According to PET-OMat-S (machine-learned potential), Zr2TiPt3GeSi2 [Imm2] has a G_Hill of 67.58 GPa, a Young's modulus (Voigt–Reuss–Hill average) of 176.7 GPa, a max. Γ phonon freq. (computed cell) of 326.9 cm⁻¹, a ΔH_mix relative to Ti₃Pt₃GeSi₂ (Imm2) and Zr₃Pt₃GeSi₂ (Imm2) of 7.749 meV atom⁻¹, a Poisson's ratio from the Hill-averaged bulk and shear moduli of 0.308 and a polycrystalline longitudinal sound velocity of 5.110 km s⁻¹.
According to DFT-PBEsol, La₃YBi₄ [#65] (+2.25% [100]/[001] shear strain) has a lowest Γ-point phonon frequency excluding acoustic modes (imaginary reported as negative) of 45.48 cm⁻¹.
According to optB86b-vdW, Al₃BP₃As [#25] (under biaxial strain of -1.5% in the (001) plane) has an E(ε) − E(0) of 4.107 meV atom⁻¹ and an average in-plane normal stress (+ tensile, − compressive) of -2.367 GPa.
According to PET-OMAD-S (machine-learned potential), Cd₂Hg₃S₃Se₂ [#44] has a V/N of 26.4 A^3/atom.
According to DFT-PBEsol, Rb₂Au₂SeS₃ [#38] has a low-frequency dielectric constant of 9.5.
At the DFT-r2SCAN level, YVO4 [I41/amd] (-1.5% biaxial strain in the (001) plane) shows a low-frequency dielectric constant of 11.1. Experimentally, unstrained YVO4 (I41/amd) has a static permittivity of 11.03 (polycrystal, microwave TE01δ resonator).
According to PBEsol+SOC, AlPd₂Cu [#225] has a theoretical energy gap of 0.00 eV.
At the PET-OMAD-S+D3(BJ) (machine-learned potential) level, LiHfRhPb [#216] shows a V/N of 16.2 A^3/atom.
At the r2SCAN-L level, B2PAs [Pmc21] (+2.4% biaxial strain in the (001) plane, other dimensions held) shows a theoretical energy gap of 0.93 eV.
According to DFT-PBEsol, Rb₂NaLuF₆ [#87] has a ΔE_f of -3.31 eV atom⁻¹.
According to rVV10, Hf₂SnSSe₅ [#156] has an electron effective mass m* of 0.45 m_e.
According to DFT-PBEsol, calcite CaCO₃ [#167] (under an applied pressure of 8 GPa) (remark: without LO-TO splitting) has an ω_max(Γ) of 1477 cm⁻¹. As measured, CaCO3 (calcite, R-3c) has a highest zone-centre phonon of 1440 cm⁻¹ (powder, film, micro-Raman).
At the r2SCAN+SOC level, Sr₂Ta₂O₇ [#63] (under an applied pressure of 10 GPa) shows a V/N of 13.0 A^3/atom. In the lab, Sr2Ta2O7 (Cmc21) at ambient pressure shows a volume of 13.84 Å³/atom (diffraction).
At the DFT-r2SCAN level, CdZn₂S₂Te [#156] shows a V/N of 24.4 A^3/atom.
According to EAM (force field), TaW₃ [#63] has an incompressibility of 276 GPa.
According to PET-OMAD-S (machine-learned potential), Mg₃BN₃ [#123] (uniaxial strain ε = -1% along [001]) has an E(ε) − E(0) of 0.823 meV atom⁻¹ and a uniaxial normal stress (compression negative) of -2.396 GPa.
According to evGW0@r2SCAN, BiInS₃ [#148] has a theoretical energy gap of 1.91 eV. Measurements on BiInS3 (Pnma) find a band gap of 1.3 eV (film, 500 nm, optical absorption).
At the BLYP level, La₂CdSi [#225] shows a lowest Γ-point phonon frequency excluding acoustic modes (imaginary reported as negative) of 108.4 cm⁻¹.
At the PBEsol on HSE06 bands+SOC level, AlBP₂ [#26] shows a spherically averaged electron mobility μ_n (300 K) of 481.9 cm2/V·s and a one-third of the trace of the hole mobility tensor at 300 K of 588.9 cm2/V·s.
At the DFT-r2SCAN level, PdCuZn₂ [#123] shows a lowest Γ-point phonon frequency excluding acoustic modes (imaginary reported as negative) of 117.0 cm⁻¹.
According to DFT-PBEsol, RbPbTlBr₆ [#149] has an electron effective mass m* of 0.97 m_e.
At the PET-MAD-S 1.6+D3(BJ) (machine-learned potential) level, Al₂PSb [#160] shows a V/N of 24.4 A^3/atom.
According to DFT-r2SCAN, MoSi2-type Au2Al [I4/mmm] (+1.6% uniaxial strain along [110], other dimensions held) has a mean nearest-neighbour (NN) spacing of 2.736 Å, a shortest Al–neighbor distance in the first coordination shell of 2.736 Å and a d_max from Al to its first coordination shell of 3.371 Å.
At the DFT (LDA) level, TaWV₂S₈ [#25] (under biaxial strain of +2.4% in the (010) plane) shows a theoretical energy gap of 0.00 eV.
At the PET-OMat-S (machine-learned potential) level, ScPdGa [#187] shows a V/N of 17.7 A^3/atom.
According to DFT-r2SCAN, InAl₃N₄ [#160] has a V/N of 11.6 A^3/atom.
According to r2SCAN+SOC, HfTiGe₂ [#10] has a density of states N(E) averaged over approximately E_F ± 0.2 eV of 0.394 states/eV per atom and a Fermi velocity averaged over the Fermi surface of 3.984 10⁵ m/s.
At the DFT (LDA) level, MgGa₂SnN₄ [#121] shows a hole eff. mass (directional harmonic avg.) of 0.369 m_e.
At the DFT-PBEsol level, LaIrPt [#74] (at the lattice parameters of LaIrNi) shows a theoretical energy gap of 0.00 eV.
According to DFT-PBEsol, RbLi₂SbBr₆ [#148] (remark: doubtful) has a hole eff. mass (directional harmonic avg.) of 2.343 m_e.
According to SevenNet-l3i5 (machine-learned potential), CsLiSeO₄ [#216] has a G_Hill of 13.30 GPa, a Young's modulus (Voigt–Reuss–Hill average) of 35.03 GPa, an elastic tensor component C11 of 41.69 GPa, an elastic tensor component C12 of 27.02 GPa, an elastic tensor component C44 of 19.79 GPa and a Poisson's ratio from the Hill-averaged bulk and shear moduli of 0.317.
At the DFT-PBEsol level, Ge₉Si₅ [#160] shows a V/N of 21.7 A^3/atom.